First-principles data

We ran optB88-vdW on tungsten-site tantalum (Ta_W) in hexagonal tungsten mononitride in P-6m2 (1/18 substitution) and found that its density of states N(E) averaged over approximately EF ± 0.4 eV is 0.522 states/eV per atom. When a (111) film of Zr (about 10 Å thick, with Ta for the outermost Zr) is calculated with r2SCAN, the density of states N(E) averaged over approximately EF ± 0.2 eV is 1.668 states/eV per atom. When In2TeS in Pmn21 is calculated with PBEsol, the E_form is -0.37 eV atom⁻¹. We ran PBEsol on the rhombohedral Cd3Zn2S3Se2(11-20) surface in R3m (4.0 Å thick film) and found that its CBM depth below vacuum is 3.72 eV. We ran PET-OMat-S (machine-learned potential) on the orthorhombic PdNiGeSi(110) surface in Pmm2 (4.6 Å thick film) and found that its surface energy is 0.68 J m⁻². We ran r2SCAN on a sheet of 4H-NbSe2 in P-6m2 (1 layer) and found that its density of states N(E) averaged over approximately EF ± 0.2 eV is 0.866 states/eV per atom. When monoclinic BiSbTe3 in P2/m is calculated with SevenNet-l3i5+D3(BJ) (machine-learned potential), the E_form is -0.19 eV atom⁻¹. When cadmium-site vanadium in rhombohedral MgCdTe2 in R3m (+0.75% (0001) biaxial strain ({111} of the parent cubic lattice), 25% V-doped) is calculated with PBEsol, the a-axis lattice constant is 4.613 angstrom, the unit-cell edge length c is 21.94 angstrom, the mean dopant–neighbour distance over the 4 closest atoms is 2.697 angstrom and the volumetric strain based on volume per atom is -1.234 %. When CrB-type calcium monosilicide is calculated with PBE, the a-axis lattice constant is 4.525 angstrom, the unit-cell parameter b is 10.75 angstrom, the unit-cell edge length c is 3.895 angstrom, the mass per unit volume is 2.390 g/cm3, the mean distance to the closest neighbouring atom is 2.764 angstrom and the shortest interatomic contact is 2.449 angstrom. In experiments on it, a = 4.59, b = 10.795, c = 3.91 Å (diffraction, on the paper's own axes) and the density is 2.39 g/cm³. When trigonal selenium in P3221 is calculated with r2SCAN+D3(BJ), the a-axis lattice constant is 4.325 angstrom and the unit-cell edge length c is 5.022 angstrom. As measured, it has a = 4.364, c = 4.959 Å (hexagonal, 299 K, X-ray diffraction). We ran r2SCAN on sulfur-site arsenic (As_S) (12-fold site) in cotunnite-type thorium disulfide (1/16 substitution) (remark: doubtful) and found that its cell spin magnetic moment is 0.112 μB and its max. atomic spin moment ms is 0.040 μB. We ran MACE-MPA-0 (machine-learned potential) on the (10-10) surface of MgZnO2 in R-3m (5.2 Å film) and found that its surface energy is 1.44 J m⁻². We ran r2SCAN on trigonal In3Al3P3Sb2As in P31m and found that its cell volume per atom is 26.2 A^3/atom. When a film, in (010) orientation, of IrPt (roughly 8 Å in thickness, outermost Ir sites occupied by Ni) is calculated with PBEsol, the density of states N(E) averaged over approximately EF ± 0.2 eV is 1.431 states/eV per atom, the spin polarisation of the electronic states near the Fermi level is -3.05 % and the max. atomic spin moment ms is 0.398 μB. When monoclinic NbSeSBr2 in Cm is calculated with rev-vdW-DF2 (remark: doubtful), the electron band mass is 1.44 m_0. We ran PBE+rVV10L on a sheet of TiSnS4 in C2/m (1 layer) and found that its CBM depth below vacuum is 6.30 eV. When an atomically thin sheet of boron nitride is calculated with MACE-MPA-0+D3(BJ) (machine-learned potential), the average in-plane Young's modulus Y2D is 174.6 N/m. We ran rev-vdW-DF2 on the trigonal Si3C2Sn(11-20) surface in P3m1 (3.5 Å thick film) and found that its density of states N(E) averaged over approximately EF ± 0.2 eV is 0.399 states/eV per atom. We ran PBE on a neutral Sr vacancy in SrPd2As2 in I4/mmm (25-atom cell) (remark: doubtful: the cell's symmetry or starting geometry may have kept it from a lower structure) and found that its average outward movement of the atoms coordinating the defect site is 0.008 angstrom and its greatest distance moved by any host atom is 0.028 angstrom. When the monoclinic Si2GeN4(010) surface in P21/m (7.4 Å thick film) is calculated with PBEsol, the mean distance to the closest neighbouring atom is 1.708 angstrom, the film thickness measured between the outermost atomic centers is 6.518 angstrom and the shortest interatomic contact is 1.610 angstrom. When the body-centered cubic potassium(111) surface (21.4 Å thick film) is calculated with PET-OMAD-S (machine-learned potential), the surface energy is 0.11 J m⁻². Experimentally, K (bcc, Im-3m) has a mean surface energy of 0.149 J/m². We ran PBE+D3(BJ) on neutral antisite sulfur on the sodium sublattice (S_Na) (site 2 of 2) in beta-sodium disulfide (Na-rich limit, 32-atom supercell) (remark: doubtful: it includes the strain energy of another functional's geometry) and found that its ΔEf is 4.77 eV. We ran HSE06 on magnesium-site copper (Cu_Mg) (next to 2 As and 3 Br) in hexagonal Mg4AsBr3Cl2 in P-62m (12.5% Cu doping) (remark: doubtful) and found that its computed largest spacing between adjacent energy levels near the Fermi level is 1.245 eV and its cell spin magnetic moment is 1 μB. We ran PBEsol on cubic TbLaCo4 in F-43m and found that its density of states N(E) averaged over approximately EF ± 0.4 eV is 2.113 states/eV per atom, its spin polarisation of the electronic states near the Fermi level is -61.50 % and its max. atomic spin moment ms is 5.843 μB.